{"compound": "trigonal chromium diselenide", "space_group": "P-3m1", "method": "HSEsol", "net moment [μB per atom]": 0.79}
{"compound": "InCrO3", "space_group": "Pnma", "method": "DFT-PBEsol", "remark": "not the ground state", "net moment [μB per atom]": 0.60}
{"compound": "cubic Co3VN", "space_group": "Pm-3m", "system": "+1.5% equibiaxial strain in (001)", "method": "DFT-PBE", "net moment [μB per atom]": 0.97}
{"compound": "monoclinic Fe3Mn", "space_group": "P2/m", "method": "DFT-PBEsol", "net moment [μB per atom]": 1.75}
{"compound": "CoFe", "space_group": "P21/m", "method": "DFT (LDA)", "net moment [μB per atom]": 2.22, "experiment": "CoFe (CuZn type, Pm-3m): saturation moment per atom = 2.35 μB (0 K, ordered state)"}
{"compound": "cubic Cr2ZnSe4", "space_group": "Fd-3m", "method": "DFT-PBE", "net moment [μB per atom]": 0.86, "experiment": "saturation moment per atom = 0.82 μB (spinel, in a saturating field, 5 K, magnetometry)"}
{"compound": "trigonal CoRu", "space_group": "P-3m1", "method": "DFT-PBE", "net moment [μB per atom]": 0.69}
{"compound": "monoclinic Ni5PtFe4", "space_group": "P2/m", "method": "DFT-PBEsol", "net moment [μB per atom]": 1.42}
{"compound": "VWS2Te2", "system": "2D sheet", "method": "DFT (LDA)", "net moment [μB per atom]": 0.00}
{"compound": "trigonal CoCuSe2", "space_group": "P3m1", "method": "DFT (LDA)", "remark": "not the ground state", "net moment [μB per atom]": 0.26}
{"compound": "tetragonal perovskite monostrontium ruthenate", "space_group": "I4/mcm", "system": "[100] axis strained by +2.4%, remaining dimensions unchanged", "method": "AM05", "net moment [μB per atom]": 0.32, "experiment": "unstrained SrRuO3 (orthorhombic perovskite, Pnma): saturation moment per atom = 0.28 μB"}
{"compound": "FePtNi6", "space_group": "Fm-3m", "method": "WC", "net moment [μB per atom]": 0.87}
{"compound": "orthorhombic FeLiNO4", "space_group": "P212121", "method": "PBE+U", "net moment [μB per atom]": 0.00}
{"compound": "CoCu4", "space_group": "P-1", "method": "DFT-PBE", "net moment [μB per atom]": 0.00}
{"compound": "monoclinic ZnMnAsCl", "space_group": "Cm", "method": "PBE+D3(BJ)", "net moment [μB per atom]": 0.00}
{"compound": "CaMnBi2", "space_group": "P4/nmm", "system": "+3% shear strain between [110] and [001]", "method": "DFT-PBEsol", "remark": "not the ground state", "net moment [μB per atom]": 0.94}